Calculated properties

formula	symmetry	system	functional	result	measured
tetragonal PdNiCo2	P4/nmm, #129	-	r2SCAN meta-GGA	formation enthalpy 0.02 eV/atom	-
orthorhombic Cu2O	Imma, #74	-	RPA@r2SCAN	formation enthalpy -0.41 eV/atom	Cu2O (Pn-3m): formation enthalpy -170.7 kJ/mol (298 K)
wurtzite ZnTe	-	ε_[11-20] = -1%, uniaxial	Stillinger-Weber (force field)	strain energy 0.483 meV atom⁻¹; uniaxial stress σ (positive in tension) -0.544 GPa	-
rhombohedral TaS2	R-3m, #166	pressure: 2 GPa	M06-SX	density of states within about 0.2 eV of the Fermi energy 0.325 states/eV per atom; mean Fermi velocity ⟨v_F⟩ 7.832 10⁵ m/s	-
monoclinic InHg2CuS4	Cm, #8	(100) biaxial strain, ε = -1.2%	vdW-DF-C09	mean atomic volume 22.4 A^3/atom	-
hexagonal AuCeGe	P63mc, #186	(11-20) biaxial strain, ε = -1.6%	PET-OMat-S (machine-learned potential)	strain energy 4.924 meV atom⁻¹; average in-plane stress (tensile positive) -2.217 GPa	-
trigonal CeAg2N2	P-3m1, #164	(0001) biaxial strain, ε = -1.2%	r2SCAN-L	density of states within about 0.2 eV of the Fermi energy 0.231 states/eV per atom; strain energy 2.629 meV atom⁻¹; average in-plane stress (tensile positive) -2.139 GPa	-
monoclinic RuLaCa2O6	C2/m, #12	-	r2SCAN meta-GGA	formation enthalpy -2.65 eV/atom	-
orthorhombic SnBa2OS3	Immm, #71	-	GGA-PBEsol	formation enthalpy -1.68 eV/atom	-
monoclinic SnAgSr2	P21/m, #11	-	HSE06 hybrid DFT	formation enthalpy -0.49 eV/atom	-
Cs2Cu2ZrTe4	C222	-2.25% biaxial strain in the (001) plane	r2SCAN meta-GGA	mean atomic volume 33.1 A^3/atom	-
tetragonal Co3Mo	I4/mmm, #139	-	PET-OMat-S (machine-learned potential)	formation enthalpy 0.01 eV/atom	Co3Mo (P63/mmc): formation enthalpy -21.2 kJ/mol (298 K, solid-electrolyte emf data)